DFT results

Compound  Symmetry  Case  Theory  Remark  Result  experimental value
Al4CO4  No. 36  +2.25% strain along [001], no Poisson relaxation  PBEsol  without LO-TO splitting  highest phonon wavenumber at q = 0 (without LO–TO splitting) 873 cm-1  -
wolframite-type InVO4  -  -  BEEF-vdW  -  atomic volume 12 Å³/atom  InVO4 (Cmcm): volume 13.53 Å³/atom (diffraction)
intermetallic ZnZr3  No. 187  -  PET-OMat-S (machine-learned potential)  -  ΔE_f 0.0 eV/atom  -
Tl4H4TeSe3  No. 1  -  SevenNet-l3i5+D3(BJ) (machine-learned potential)  doubtful  bulk modulus B 20 GPa  -
A15 V3Ge  Pm-3n  -  GAM  without LO-TO splitting  highest phonon wavenumber at q = 0 (without LO–TO splitting) 293 cm-1  -
ScZrInGa  P4mm  -  AM05+SOC  doubtful: it includes the strain energy of another functional's geometry  ΔE_f -0.5 eV/atom  -
intermetallic MgNi2Al  No. 194  -  MACE-MPA-0 (machine-learned potential)  -  atomic volume 14 Å³/atom  -
A15 Mo3Sn  No. 223  (001) in-plane biaxial strain of -1%  r2SCAN  -  lowest ω_opt(Γ) (< 0 if imaginary) 105.0 cm-1  -
Ga3P2As  No. 156  (0001) in-plane biaxial strain of +1.5%  r²SCAN-L  -  E(ε) − E(0) 8.722 meV per atom; mean in-plane stress σ_∥ (positive = tensile) 2.595 GPa  -
BeZn4S5  I-4m2  +1.2% biaxial strain in the (001) plane  HISS  -  atomic volume 19 Å³/atom  -
intermetallic Pd5Hf  No. 65  -  SevenNet-l3i5 (machine-learned potential)  -  lowest ω_opt(Γ) (< 0 if imaginary) 97.64 cm-1  -
BeZnGe2As4  No. 82  [100]–[001] shear strain: +4.5%  HSE06  -  calculated lowest direct bandgap 1.349 eV; E(ε) − E(0) 8.461 meV per atom; τ_shear 2.842 GPa  -
strontium magnesium oxide SrMgO2  No. 129  -  r2SCAN  doubtful  hole effective mass (harmonic mean over directions) 1.465 m_e  -
rubidium rhodium selenide RbRhSe2  No. 166  -  PBEsol  -  lowest ω_opt(Γ) (< 0 if imaginary) 74.88 cm-1  -
ordered InP0.4As0.6  No. 119  -  PBEsol  -  atomic volume 27 Å³/atom  -
barium titanium fluoride BaTiF6  No. 166  -1.2% uniaxial deformation along [11-20]  r2SCAN  without LO-TO splitting  highest phonon wavenumber at q = 0 (without LO–TO splitting) 620 cm-1  -